| compound | space group | case | theory | result | measured |
|---|---|---|---|---|---|
| Bi2IrVTe6 | #166 | - | r2SCAN+rVV10 | net magnetization 0.29 Bohr magnetons per atom | - |
| Ti2Mn4NiAl3 | R-3m | - | DFT (PBEsol) | mean atomic volume 12.4 Å³ per atom | - |
| WMo2N3 | #12 | - | r2SCAN meta-GGA | calculated band gap Eg 0.00 eV | - |
| LaGeO2(PO4) | #113 | - | r2SCAN+rVV10 | mean atomic volume 12.8 Å³ per atom | - |
| Cu3Co3Se8 | #166 | - | r2SCAN meta-GGA | ΔHf -0.29 eV per atom | - |
| HfNb2C3 | #12 | NM calculation | r2SCAN meta-GGA | density 9.54 g/cm^3; cohesive energy (E_coh) 7.81 eV per atom; electronic density of states at the Fermi level N(EF) 0.285 per eV per atom | - |
| TiTe | #194 | - | r2SCAN+rVV10 | density 6.42 g/cm^3; decomposition energy (negative if stable) 51 meV/atom; cohesive energy (E_coh) 4.49 eV per atom; electronic density of states at the Fermi level N(EF) 0.41 per eV per atom | - |
| Ni2Au | #147 | - | r2SCAN meta-GGA | ΔHf 0.02 eV per atom | - |
| O3-NaCoO2 | R-3m | (10-14) surface, no spin | r2SCAN meta-GGA | surface formation energy 1.13 J/m² | - |
| YCo4Si | #187 | - | r2SCAN meta-GGA | net magnetization 0.93 Bohr magnetons per atom | YCo4Si (hexagonal CaCu5-type, P6/mmm): saturation moment per atom 0.4483 μB (powder, 5 K, SQUID magnetisation) |
| LiNbFeGa | #216 | - | DFT (PBEsol) | net magnetization 0.22 Bohr magnetons per atom | - |
| IrWO5 | #14 | - | r2SCAN+rVV10 | mean atomic volume 11.1 Å³ per atom | - |
| CuTaF8 | #4 | - | r2SCAN+rVV10 | density 5.11 g/cm^3; cohesive energy (E_coh) 4.71 eV per atom | - |
| Na2GaNb2N5 | #156 | - | HSE06 hybrid DFT | calculated smallest direct gap 1.51 eV; calculated band gap in the presence of spin-orbit coupling 1.33 eV | - |
| Zr2Co3RhIn2 | Pn-3m | - | r2SCAN meta-GGA | max. atomic moment 1.55 Bohr magnetons; magnetic polarization J 0.00 T; Fermi-level spin polarization magnitude 0.00 %; energy by which FM order is favored over the best competing order -107 meV per magnetic atom | - |
| NaAgCuAuS2 | P4/nmm | - | r2SCAN meta-GGA | mean atomic volume 19.0 Å³ per atom | - |